Simulation summary

crystal	space group	system	functional	remark	result	lab value
orthorhombic AgTl3Bi	Amm2, #38	-	r2SCAN with spin-orbit coupling	-	mean spin-splitting energy ⟨ΔE⟩ at EF (r²SCAN) 186 meV	-
ScPS4	C2/m	-	the Bethe-Salpeter equation (on r2SCAN's bands)	-	BSE binding energy of the lowest singlet exciton 0.456 eV; exciton singlet–triplet splitting 117.1 meV	-
monoclinic BaBiPo2Te	P2_1/m, #11	wavelength: 633, thickness: 10	DFT (r2SCAN)	-	b* component in CIE L*a*b* color space 8; chroma in the L*a*b* color space 9; solar absorptance of a flat surface 39 %; visible light transmittance of a film 10 nm thick 59 %; energy width of the hyperbolic regime 1.12 eV; reflectance difference between polarizations at 633 nm 41 points	-
cubic CaTi2Al14Si6	Fd-3m, #227	-	DFT-PBEsol	-	total magnetic moment per atom 0.00 μB per atom	-
vacancy-ordered double perovskite rubidium hexaiodoplatinate(IV)	-	-	r2SCAN+rVV10	-	total magnetic moment per atom 0.00 μB per atom	-
HgCl2	R-3m	-	r2SCAN+D4	-	total magnetic moment per atom 0.00 μB per atom	-
Na6Ba2CdO6	P-31m	-	r2SCAN+rVV10	-	E_f -1.71 eV per atom	-
hexagonal CaPdP	P6_3/mmc, #194	-	DFT (r2SCAN)	-	minimum ħω_p over polarizations 1.54 eV; solar absorptance of a flat surface 46 %; plasmonic quality factor −ε1/ε2 at 800 nm 0.24; reflectance R at λ = 800 nm 67 %; visible light transmittance of a film 10 nm thick 42 %; reflectance difference between polarizations at 800 nm 44 points	-
tetragonal Cs3NbO4	I-42m, #121	spin-restricted	DFT (r2SCAN)	-	density ρ 4.44 g/cm^3; cohesive energy 4.81 eV per atom	-
orthorhombic MoO3·H2O	Cmc2_1, #36	-	r2SCAN+rVV10	-	wavenumber of the softest optical phonon 37 1/cm; highest zone-centre phonon wavenumber with the longitudinal-optical (LO) correction 3547 1/cm	-
trigonal Hf3CN2	P-3m1, #164	species: O2	DFT (r2SCAN)	-	−ΔE_rxn for O2 uptake 9.27 eV per molecule; O2 uptake by weight in the first reaction step 1.4 %	-
NbRuB3	Cmcm	-	DFT (r2SCAN)	-	density ρ 7.99 g/cm^3; ΔE vs. competing phases -4 meV per atom; cohesive energy 6.86 eV per atom; Fermi-level density of states 0.41 per eV per atom	-
monoclinic ZrOF2·6H2O	P2/m, #10	-	DFT (r2SCAN)	-	density ρ 2.00 g/cm^3; ΔE vs. competing phases 30 meV per atom; cohesive energy 4.06 eV per atom	-
rhombohedral sodium sulfhydrate	R3m, #160	-	DFT (r2SCAN)	-	density ρ 1.83 g/cm^3; ΔE vs. competing phases -88 meV per atom; cohesive energy 2.93 eV per atom	NaHS (R-3m): density 1.79 g/cm³ (given as specific gravity)
SnIBr	Pnma	-	r2SCAN+rVV10	-	density ρ 5.27 g/cm^3; ΔE vs. competing phases -12 meV per atom; cohesive energy 2.82 eV per atom	-
monoclinic La2C2I	C2/m, #12	-	DFT (r2SCAN)	-	r2SCAN electron-phonon resistivity at 300 K in the lowest-resistivity direction 26.91 micro-ohm cm; maximum-to-minimum directional resistivity ratio from the r²SCAN functional 35.99; ρph(77 K) from Ziman's formula with r2SCAN 8.71 micro-ohm cm; temperature coefficient of resistivity (TCR) due to electron-phonon scattering at 300 K, calculated with r2SCAN 0.409 % per K; Drude momentum relaxation time at T = 300 K calculated with r²SCAN 8.2 fs; ħω_p (r²SCAN) 3.09 eV	-
monoclinic Cs2Pd3Si3	C2, #5	-	r2SCAN+rVV10	-	volume 25.7 A^3/atom	-
PbSb2O6-type calcium metaantimonate	P-31m, #162	-	hybrid DFT (HSE06)	-	theoretical minimum direct energy gap 5.10 eV	-
monoclinic potassium azide	C2/m, #12	-	DFT (r2SCAN)	without LO-TO splitting	highest optical phonon frequency at Γ 2148 1/cm	KN3 (I4/mcm): highest zone-centre phonon 2002 cm⁻¹ (infrared)
tetragonal Sc4AsS3	I4/mmm, #139	-	r2SCAN, for the best-conducting or the mean polarisation	above a zero of ε1 at 2.08 eV that is too damped to count	ħω_p of the lowest plasmon (most conductive polarisation or polarisation average) 18.97 eV	-
rock-salt CsF	Fm-3m	gap: own, wavelength: 589, thickness: 500	DFT (r2SCAN)	-	589 nm birefringence 0.000; reciprocal dispersive power 61.0	-
orthorhombic BiBr2Cl	Pnma, #62	-	r2SCAN+rVV10	-	effective hole mass mh* along the direction of largest mass 3.73 m₀; splitting between the top two valence bands at the VBM 0.12 eV; smallest splitting between the lowest and next conduction bands near the conduction band minimum 0.00 eV; minimum splitting between the top two valence bands near the VBM 0.00 eV; average effective mass of the heavier carrier 2.46 m₀; average effective mass m* of the heavier charge carrier relative to that of the lighter one 4.13	-
tetragonal TiNi2ZnAl4	I4/mmm, #139	-	DFT (r2SCAN)	-	volume 13.5 A^3/atom	-
hexagonal LuRh6Ge4	P-6m2, #187	-	r2SCAN, with faces that a learned potential relaxed and DFT didn't	-	nanoparticle formation energy ΔEf at a size of 5 nm, using slab models relaxed only with a machine-learned interatomic potential -0.498 eV per atom	-